Calculated properties

We ran PBE+D3(BJ) on N substituting for O in OICl [R-3] (1 in 12) and found that its calculated largest E_g near the Fermi energy is 0.749 eV and its calculated E_gap (HOMO-LUMO) is 0.000 eV.
When YScInN₃ [P3m1] is calculated with DFT-PBE, the calculated largest E_g near the Fermi energy is 1.202 eV and the calculated E_gap (HOMO-LUMO) is 1.202 eV.
When Li substituting for Zn (site 3 of 3) in Mg3Zn3S5Se [P3m1] (1 in 9) is calculated with DFT-r2SCAN, the calculated largest E_g near the Fermi energy is 2.639 eV and the calculated E_gap (HOMO-LUMO) is 0.000 eV.
When a Br dopant on a Te site (Br_Te) (site 2 of 4) in SnGe₄STe₄ [R3m] (x_Br = 25%) is calculated with LAK, the calculated largest E_g near the Fermi energy is 0.349 eV and the calculated E_gap (HOMO-LUMO) is 0.000 eV.
We ran DFT-PBE on a neutral O vacancy defect (Vac_O) (site 3 of 3) in TiSi₃O₈ [C2/m] (simulation box of 36 atoms) and found that its calculated largest E_g near the Fermi energy is 2.043 eV and its calculated E_gap (HOMO-LUMO) is 0.000 eV.
When undoped HfSiO4 (amorphous) is measured, the band gap is 6.0 eV. We ran DFT-PBEsol on a neutral Hf vacancy defect (Vac_Hf) in HfSiO₄ [F4̄3m] (simulation box of 24 atoms) and found that its calculated largest E_g near the Fermi energy is 4.002 eV and its calculated E_gap (HOMO-LUMO) is 0.316 eV.
When a neutral Sb-on-Ta antisite in TaSbO5 [Pm] (28-atom cell) is calculated with DFT-PBEsol, the calculated largest E_g near the Fermi energy is 0.987 eV and the calculated E_gap (HOMO-LUMO) is 0.987 eV.
Experimentally, undoped BaO (Fm-3m) has a band gap of 3.9 eV. We ran DFT-r2SCAN on a neutral Ba vacancy defect (Vac_Ba) in B1 BaO (simulation box of 32 atoms) and found that its calculated largest E_g near the Fermi energy is 2.626 eV and its calculated E_gap (HOMO-LUMO) is 0.000 eV.
We ran rev-vdW-DF2 on I substituting for S (site 4 of 4) in WMo3S8 [Pmm2] (1 in 16) and found that its calculated largest E_g near the Fermi energy is 0.485 eV and its calculated E_gap (HOMO-LUMO) is 0.000 eV.
We ran HSE06@PBE on Li6GeMoO8 [P2] and found that its calculated largest E_g near the Fermi energy is 4.215 eV and its calculated E_gap (HOMO-LUMO) is 4.215 eV.
When Ga substituting for Sn in Mg2SnSiN4 [I-4] (1 in 4) is calculated with DFT-PBE, the calculated largest E_g near the Fermi energy is 2.097 eV and the calculated E_gap (HOMO-LUMO) is 0.000 eV.
When a neutral W-on-Te antisite (W_Te) in WMoSe₃Te [P3m1] (simulation box of 24 atoms) is calculated with vdW-DF2, the calculated largest E_g near the Fermi energy is 0.333 eV and the calculated E_gap (HOMO-LUMO) is 0.000 eV.
We ran DFT-PBE on a Mn dopant on a Na site (Mn_Na) in NaLiTaNbO₆ [R3] (1 out of 4) (remark: doubtful: the moment doesn't fit the electron count, so bands are partly filled on this k-mesh) and found that its calculated largest E_g near the Fermi energy is 1.574 eV and its calculated E_gap (HOMO-LUMO) is 0.000 eV.
Experimentally, undoped Si3N4 (Fd-3m) has a band gap of 5.05 eV. We ran mBJ on Ge substituting for N (site 1 of 2) in β-Si3N4 [P63/m] (1 in 16) (remark: doubtful) and found that its calculated largest E_g near the Fermi energy is 1.670 eV.
As measured, Ga0.5Al1.5O3 (alloy, R-3c) has a band gap of 7.88 eV (film, XPS energy-loss onset). When ordered Ga₀.₅Al₁.₅O₃ [Cm] is calculated with HSE06@PBE, the calculated largest E_g near the Fermi energy is 5.434 eV and the calculated E_gap (HOMO-LUMO) is 5.434 eV.
We ran DFT-PBE on a Te dopant on an As site (Te_As) (site 5 of 5) in Ga₂Al₄PAs₅ [P3m1] (1 out of 15) and found that its calculated largest E_g near the Fermi energy is 1.123 eV and its calculated E_gap (HOMO-LUMO) is 0.000 eV.